- tetragonal sodium azide (NaN₃) (I4/mcm): PBEsol, of the electrons alone, at long wavelengths RI 1.689, birefringence δ 0.317; vs lab value: NaN3 (R-3m): refractive index = 1.38 (in the basal plane), size of the birefringence = 0.36 (at 589 nm)
- tetragonal Li₅NaAs₂ (P4/mmm), at: M: r²SCAN, harmonic softest optical mode frequency at the Γ point (r2SCAN, negative for an unstable mode) 69 cm-1, highest q = 0 phonon frequency from the analytic part of the r2SCAN dynamical matrix 430 cm-1, lowest r2SCAN vibrational frequency among modes that double the unit cell (negative for an imaginary mode) -55 cm-1, largest imaginary phonon frequency (r2SCAN, given as negative, 0 if none) -55 cm-1, highest r2SCAN phonon frequency 453 cm-1, frequency of the lowest phonon branch at M calculated with the r²SCAN functional (negative values denote imaginary frequencies) -55 cm-1
- cubic AgRb₂AsCl₆ (Fm-3m): DFT-HSE06 calculated VBM–CBM gap 2.15 eV
- K2HgO2 (I4/mmm), carriers: holes: PBEsol, with HSE06's band energies hole mobility along the highest-mobility axis (full matrix elements) 2 cm²/Vs, hole mobility perpendicular to the c axis in a tetragonal, trigonal or hexagonal crystal 2 cm²/Vs, μp ∥ c (uniaxial crystal) 0 cm²/Vs, weighted hole mobility μ(m*_DOS/me)^(3/2) 15 cm²/Vs, hole transport lifetime τtr 4 fs, thermopower magnitude at a hole density of 10¹⁸ cm⁻³ from the same model 650 μV/K
- rhombohedral germanium(II) iodide (GeI₂) (R-3m): r²SCAN+D4 m*_DOS,e 0.48 mₑ, closest approach in energy of the next band to the lowest conduction band in the vicinity of the CBM 0.41 eV, effective electron mass mn* in the direction of lowest mass 0.26 mₑ, electron effective mass in the heaviest direction 2.11 mₑ, CB to CB+1 separation ΔE at the CBM k-point 0.51 eV, hole density-of-states effective mass 4.06 mₑ
- hexagonal NeAs₂ (P6₃/mmc): r²SCAN+D4 electron effective mass m* 0.33 mₑ
- Cu3Se8 (R-3): DFT-r2SCAN volume per atom 20.6 A^3/atom
- rhombohedral Hg₃Au₄MgPr₂ (R-3m): DFT-r2SCAN formation energy -0.58 eV/atom
- BIBO (BIBO): at 0 K, r²SCAN max. clamped EO coefficient rij 5.40 pm/V, largest n³r at constant strain 34.0 pm/V, clamped n³r/ε in the optimal direction (ε parallel to the applied field) 4.31 pm/V
- cristobalite-type boron orthophosphate (I-4): r²SCAN, static, by perturbation theory static powder d_eff 0.73 pm/V, max. static d_eff (all polarizations parallel) 1.00 pm/V
- rhombohedral Tm₃Li₂PS₄ (R-3m): DFT-r2SCAN (remark: 4f moments left out) magnetic moment 0.00 μB per atom
- monoclinic ReWTe₂ (Pm), pair: Re W: a learned potential minimum energy cost of exchanging two atoms (MLIP) -0.03 eV
- cubic IrOsP (F-43m): r²SCAN, for the best-conducting or the mean polarisation lowest plasmon resonance energy (max-conductivity or avg. polarization) 22.47 eV
- hexagonal YNaI₃ (P6₃22): r²SCAN+rVV10 photon-energy span of the optically clear window above the lowest-lying plasmon mode 2.93 eV, width of the photon-energy range with indefinite permittivity 1.13 eV, chroma C* 3, L* value 37, colour coordinate a* 0.00, b* component in CIE L*a*b* color space -3
- cubic PaKO₃ (Pm-3m): an independent-particle absorption spectrum (r²SCAN, shifted to HSE06's gap) (remark: by direct transitions alone, 0.80 eV above the indirect gap) absorption onset (α = 1 μm⁻¹) 5.82 eV
- LaGeBO5 (P31): DFT-r2SCAN volumetric mass density 5.15 g/cm^3, energy relative to the most stable decomposition products -5 meV/atom, E_coh 6.30 eV/atom
- RuPtBe2 (Fm-3m): DFT-PBEsol volumetric mass density 12.11 g/cm^3, DOS(EF) 0.71 per eV per atom
- tetragonal Ga₃Rh (P4₂/mnm): DFT-r2SCAN signed spin polarisation of the current (majority +, minority −) 0.0 %, minimum plasma energy ħω_p over all directions 1.54 eV, largest principal value of the plasma frequency tensor 2.26 eV, ρ0λ 59.6 10⁻¹⁶ Ω m², (ρλ)_min (best transport axis) 39.4 10⁻¹⁶ Ω m², ρλ figure of merit along the least favorable axis 80.2 10⁻¹⁶ Ω m²
- AlSn2TaO6 (R3): DFT-HSE06 magnetic moment 0.00 μB per atom
- rhombohedral NaIBr₂ (R-3m): r²SCANh magnetic moment 0.00 μB per atom
- orthorhombic RuTmGe (Pnma): PBEsol, harmonic maximum phonon frequency (PBEsol) 241 cm-1, most negative imaginary-mode wavenumber calculated with the PBEsol functional (0 if none) 0 cm-1, lowest Γ-point optical phonon frequency (PBEsol, negative if imaginary) 85 cm-1, average Ge vibrational frequency (PBEsol) 186 cm-1, one-dimensional root mean square displacement of germanium atoms at 298 K (PBEsol) 0.074 Å, one-dimensional root mean square displacement of germanium atoms at 0 K (PBEsol) 0.0384 Å
- monoclinic CuBiO₂ (C2/m): DFT-PBEsol magnetic moment 0.00 μB per atom
- rhombohedral Zr₄C₂S₃ (R3m): r²SCAN, for the best-conducting or the mean polarisation lowest plasmon resonance energy (max-conductivity or avg. polarization) 0.72 eV
- rhombohedral HgCu₂Sr₂ (R-3m), wavelength: 555, thickness: 10: PBEsol, for the best-conducting or the mean polarisation lowest plasmon resonance energy (max-conductivity or avg. polarization) 6.25 eV
- monoclinic GaLaPbS₄ (P2₁): DFT-r2SCAN volume per atom 26.4 A^3/atom
- rhombohedral sodium tin tribromide (NaSnBr₃) (R3c): r²SCAN+rVV10 (remark: without LO-TO splitting) highest optical phonon frequency at Γ 177 cm-1
- monoclinic PbBa₂O₃ (Cm): DFT-r2SCAN volumetric mass density 7.13 g/cm^3, E_coh 4.83 eV/atom
- rhombohedral Al₃Co₂Na₅O₁₀ (R-3m): DFT-HSE06 calculated min. direct gap 4.38 eV
- NiAs-type manganese monoselenide: r²SCAN+rVV10 volume per atom 19.4 A^3/atom; vs lab value: MnSe (P63mc): volume = 24.70 Å³/atom (diffraction)
- monoclinic TaLaBa₂O₆ (C2/m): DFT-HSE06 volume per atom 16.1 A^3/atom
- Ti2NbAu (P42/mmc), wavelength: 633, thickness: 10: r²SCAN, from the optical spectrum Drude plasma frequency 3.27 eV
- orthorhombic AlCoZr (Cmcm): DFT-PBE volumetric mass density 6.36 g/cm^3, energy relative to the most stable decomposition products 72 meV/atom, E_coh 5.38 eV/atom, DOS(EF) 0.85 per eV per atom